Computed values

Within HSEsol, Hf substituting for Sc (14-fold site) in Sc3GeN [Cmcm] (1 in 18) is found to have a density of states within about 0.4 eV of the Fermi level of 0.429 states/eV per atom.

Within DFT-LDA, CuAl2-type CuIn2 is found to have a density of states within about 0.4 eV of the Fermi level of 0.373 states/eV per atom.

an AuCoS2(11-20) slab [P63/mmc] (film thickness 8.3 Å) was studied in HSEsol, where its ionization potential equals 6.26 eV.

Within hybrid DFT (HSE06), CdCu3MgSi [P63mc] (remark: doubtful) is found to have a density of states within about 0.4 eV of the Fermi level of 0.177 states/eV per atom.

Within DFT (PBEsol), the (11-20) surface of Rh2Co5 [R-3m] (5.1 Å film) is found to have a surface energy of 2.67 J/m².

Within DFT (r2SCAN), a neutral vacancy on the Co sublattice (v_{Co}) (site 3 of 3) in Co3NiSi6V2 [R3m] (36-atom supercell) is found to have a density of states within about 0.4 eV of the Fermi level of 0.418 states/eV per atom.

Within DFT (PBEsol), Ta4V3Rh [P4/mmm] is found to have a density of states within about 0.4 eV of the Fermi level of 1.087 states/eV per atom.

Sr2La2CoTe2O12 [R-3] was studied in DFT (r2SCAN), where its energy of formation equals -2.42 eV per atom.

A neutral Sc-on-In antisite (12-fold site) in ScAuIn5 [P4/mmm] (28-atom cell) was studied in DFT (r2SCAN), where its density of states within about 0.4 eV of the Fermi level equals 0.439 states/eV per atom.

Al4Cu3La2Pd [P-4m2] was studied in hybrid DFT (HSE06), where its density of states within about 0.4 eV of the Fermi level equals 0.549 states/eV per atom.

Within DFT (PBEsol), Li substituting for Ga (LiGa) in chalcopyrite CuGaS2 (1 out of 8) is found to have a theoretical widest gap near the Fermi level of 1.011 eV and a theoretical gap between filled and empty levels of 0.000 eV. In experiments on undoped CuGaS2 (chalcopyrite, I-42d), the band gap is 2.43 eV.

Within DFT (PBEsol), Hf substituting for Sr in SrZn4Ge3 [P4/mmm] (25% Hf) is found to have a density of states within about 0.4 eV of the Fermi level of 0.263 states/eV per atom.